We ran PBEsol+SOC on a (010) thin film of zirconium ruthenium tungsten silicide Zr3RuW2Si3 (about 12 Å thick ({10-10} on the underlying hexagonal axes), with Pt for the outermost Si) and found that its density of states within about 0.2 eV of the Fermi level is 0.711 states/eV per atom.
We ran DFT-PBE on NiPtGeSi (P21) and found that its density of states within about 0.2 eV of the Fermi level is 0.411 states/eV per atom.
When the (110) rock-salt YSb surface (Fm-3m) (13.0 Å film) is calculated with rev-vdW-DF2, the density of states within about 0.2 eV of the Fermi level is 0.262 states/eV per atom.
When a (100) thin film of palladium platinum cobalt oxide Pd2PtCo3O6 (about 13 Å thick (on the ordered crystal's own axes)) is calculated with DFT-r2SCAN, the density of states within about 0.2 eV of the Fermi level is 0.382 states/eV per atom.
We ran DFT-PBE on a (110) thin film of Mg-Rh compound MgRh (about 11 Å thick, with Ni for the outermost Rh) (remark: doubtful) and found that its density of states within about 0.2 eV of the Fermi level is 0.575 states/eV per atom.
We ran DFT-PBEsol on TaNbC2 (P4/mmm) and found that its density of states within about 0.2 eV of the Fermi level is 0.328 states/eV per atom and its mean Fermi velocity is 8.798 10⁵ m/s.
We ran DFT-PBEsol on Co (Fm-3m) and found that its density of states within about 0.2 eV of the Fermi level is 1.182 states/eV per atom, its mean Fermi velocity is 3.697 10⁵ m/s, its spin polarisation near the Fermi level is -73.16 % and its largest spin moment on one atom is 1.684 μB. In experiments on Co (cubic close-packed (fcc), nanocrystalline, Fm-3m), the ordered moment is 1.8 μB (film, 21.6 nm, for Co, 300 K, SQUID magnetometry).
When the (101) surface plane of tantalum silicide Ta2Si (I4/mcm) (5.9 Å film) is calculated with DFT (LDA), the density of states within about 0.2 eV of the Fermi level is 0.874 states/eV per atom.
When the Pt-In compound PtIn2 (Fm-3m) is calculated with DFT-PBE, the density of states within about 0.2 eV of the Fermi level is 0.375 states/eV per atom and the mean Fermi velocity is 11.46 10⁵ m/s.
We ran DFT-PBEsol on the (11-20) surface plane of Li-Zn-Sn compound Li3ZnSn (R3m) (4.6 Å film) and found that its density of states within about 0.2 eV of the Fermi level is 0.218 states/eV per atom.
When the (110) surface plane of Fe-Pt-Ni compound FePtNi2 (Pmmm) (8.5 Å film) is calculated with DFT-PBE, the density of states within about 0.2 eV of the Fermi level is 1.102 states/eV per atom, the spin polarisation near the Fermi level is -64.74 % and the largest spin moment on one atom is 3.039 μB.
We ran DFT-PBE on the (001) Pt2Mo-type Ni2V surface (Immm) (11.3 Å film) and found that its density of states within about 0.2 eV of the Fermi level is 1.199 states/eV per atom.
We ran DFT-PBEsol on the (110) surface plane of Fe-Co-Ni compound Fe2CoNi2 (I4mm) (3.5 Å film) and found that its density of states within about 0.2 eV of the Fermi level is 1.157 states/eV per atom, its spin polarisation near the Fermi level is -70.97 % and its largest spin moment on one atom is 2.888 μB.
When the (11-20) surface plane of tantalum tungsten nitride TaWN2 (P3m1) (6.1 Å film) is calculated with DFT-PBE (remark: doubtful: the cells may differ in a second way, such as a distortion that only some of them made, so their differences needn't come from the stated change), the density of states within about 0.2 eV of the Fermi level is 0.348 states/eV per atom.
When the (010) surface plane of Ir-Pd compound IrPd2 (Cmmm) (5.8 Å film) is calculated with DFT-PBE, the density of states within about 0.2 eV of the Fermi level is 1.870 states/eV per atom.
We ran DFT-PBE on MnPdNiAl (P4mm) and found that its density of states within about 0.2 eV of the Fermi level is 0.540 states/eV per atom, its mean Fermi velocity is 4.890 10⁵ m/s, its spin polarisation near the Fermi level is -27.88 %, its largest spin moment on one atom is 3.622 μB, its shear modulus (Hill average) is 38.08 GPa and its Young's modulus (Hill average) is 105.1 GPa.
When the (001) surface of FeB-type MnB (Pnma) (6.2 Å film) is calculated with DFT-PBE, the density of states within about 0.2 eV of the Fermi level is 0.725 states/eV per atom, the spin polarisation near the Fermi level is 22.49 % and the largest spin moment on one atom is 2.494 μB.
We ran DFT-PBEsol on the (110) ordered Zr0.5Ti0.5N surface (P4/mmm) (6.7 Å film) and found that its density of states within about 0.2 eV of the Fermi level is 0.421 states/eV per atom.
When a (100) thin film of Co-Al compound CoAl6 (about 9 Å thick ({310} on the underlying cubic axes)) is calculated with revPBE, the density of states within about 0.2 eV of the Fermi level is 0.467 states/eV per atom.
When the Ti-Ru-Ni-Ga compound TiRuNiGa (P4mm) is calculated with DFT-PBEsol, the density of states within about 0.2 eV of the Fermi level is 0.387 states/eV per atom.
When the (11-20) TaHfCN surface (R3m) (4.7 Å film) is calculated with DFT-PBEsol, the density of states within about 0.2 eV of the Fermi level is 0.514 states/eV per atom.
We ran DFT-r2SCAN on the lanthanum palladium antimonide LaPd2Sb2 (P4/nmm) and found that its density of states within about 0.2 eV of the Fermi level is 0.349 states/eV per atom.
We ran PW91 on the (100) surface plane of aluminum antimonide AlSb (I-4m2) (5.5 Å film) and found that its density of states within about 0.2 eV of the Fermi level is 0.313 states/eV per atom.
We ran DFT (LDA) on a sheet of In2Te3 (R-3m) (2 layers) and found that its density of states within about 0.2 eV of the Fermi level is 0.367 states/eV per atom.
When the (010) surface plane of nickel aluminum arsenide Ni2AlAs (Pmc21) (5.7 Å film) is calculated with optB88-vdW, the density of states within about 0.2 eV of the Fermi level is 0.618 states/eV per atom.
When the (001) FeB-type HfSi surface (Pnma) (10.4 Å film) is calculated with DFT (LDA), the density of states within about 0.2 eV of the Fermi level is 0.626 states/eV per atom.
We ran DFT (LDA) on the (100) surface of Ag2CuSn (Pmn21) (9.2 Å film) and found that its density of states within about 0.2 eV of the Fermi level is 0.261 states/eV per atom.
We ran DFT (LDA) on the (11-20) surface plane of nickel hydride Ni2H (R-3m) (6.4 Å film) and found that its density of states within about 0.2 eV of the Fermi level is 1.268 states/eV per atom, its spin polarisation near the Fermi level is -61.58 % and its largest spin moment on one atom is 0.439 μB.
We ran DFT (LDA) on the (010) Ta2GeTe surface (Imm2) (7.2 Å film) and found that its density of states within about 0.2 eV of the Fermi level is 0.551 states/eV per atom.
We ran DFT (LDA) on the (100) surface plane of yttrium nickel silicide YNi2Si2 (I4/mmm) (7.9 Å film) and found that its density of states within about 0.2 eV of the Fermi level is 0.646 states/eV per atom.
We ran DFT-PBEsol on a (110) thin film of Li-Ag compound LiAg (about 13 Å thick, with Hf for the outermost Li) and found that its density of states within about 0.2 eV of the Fermi level is 0.546 states/eV per atom.
When the (100) ordered Zr0.5Ti0.5Si surface (Pmn21) (9.2 Å film) is calculated with DFT-PBEsol, the density of states within about 0.2 eV of the Fermi level is 0.538 states/eV per atom.